Calculated properties

With rev-vdW-DF2, we obtain for low-temperature GeS2 (Fdd2) an atomic volume of 25.6 Å3/atom. As measured, it has a volume of 24.82 Å³/atom (diffraction).
Calculations on cervantite (SbO2) with HSE06 yield an atomic volume of 13.0 Å3/atom. When SbO2 (Pna21) is measured, the volume is 12.83 Å³/atom (diffraction).
Calculations on scheelite-type CaMoO4 with HSEsol yield an optical permittivity ε_opt of 3.61.
Calculations on bcc V with r²SCAN0 yield a spin moment at the V site of 0.89 Bohr magnetons.
With r²SCAN+U+rVV10, we obtain for VOCl (Pmmn) a formation energy from the elements of -2.10 eV/atom. In the lab, it shows a formation enthalpy of -607 kJ/mol (298.15 K).
With HSE06, we obtain for K2CrO4 (Pnma) (remark: the highest polar mode's) a TO phonon wavenumber at the Brillouin zone centre of 992 cm⁻¹.
With r2SCAN, we obtain for rock-salt CaSe an atomic volume of 26.1 Å3/atom.
Calculations on MnI2 (P-3m1) (on the r2SCAN+U+rVV10 structure) with G0W0@r²SCAN+U with spin-orbit coupling yield a theoretical bandgap of 4.00 eV. In experiments on MnI2 (P-3m1), the band gap is 4.4 eV (film, 1 layer, scanning tunnelling microscopy and spectroscopy).
Calculations on LiSrAlF6 (LiSAF) with BEEF-vdW yield a formation energy from the elements of -3.73 eV/atom.
With BEEF-vdW, with its ensemble's spread, we obtain for WOCl4 (I4) a formation energy from the elements of -1.32 eV/atom. Experimentally, WOCl4 (I4) has a formation enthalpy of -671.1 kJ/mol, or -1.159 eV/atom (298.15 K).
Calculations on hexagonal Pd2Ge (P-62m) with HSE06+D3 yield a lattice parameter a of 6.638 Å and a cell parameter along the c axis of 3.353 Å. As measured, it has a = 6.673, c = 3.386 Å (Fe2P type).
Calculations on orthorhombic Ba2SiO4 with r²SCANh yield an atomic volume of 15.9 Å3/atom. Measurements on it find a volume of 15.84 Å³/atom (diffraction).